## Ni₄LiCu (No. 10)
r²SCAN results
volume: 10.8 Å³/atom

## arsenopyrite (FeAsS), at 3 GPa
PET-OMAD-S (machine-learned potential) results
volume: 13.6 Å³/atom
experiment: FeAsS (P21/c) at ambient pressure: volume = 14.62 Å³/atom (diffraction)

## HfIr₂Ga (No. 139)
PET-OMat-S (machine-learned potential) results
volume: 15.9 Å³/atom

## CsK2Tl2H5 (C2/m)
PBEsol results
volume: 21.4 Å³/atom

## Zr₄GaSi (No. 97)
MACE-MPA-0 (machine-learned potential) results
volume: 19.8 Å³/atom

## In₄BiSb₃ (No. 215)
PBEsol results
volume: 35.4 Å³/atom

## blue gold (AuIn₂)
r²SCAN results
volume: 23.7 Å³/atom
experiment: volume = 22.91 Å³/atom (diffraction)

## Ti₃C₂ (No. 167)
HSE06 results
volume: 11.7 Å³/atom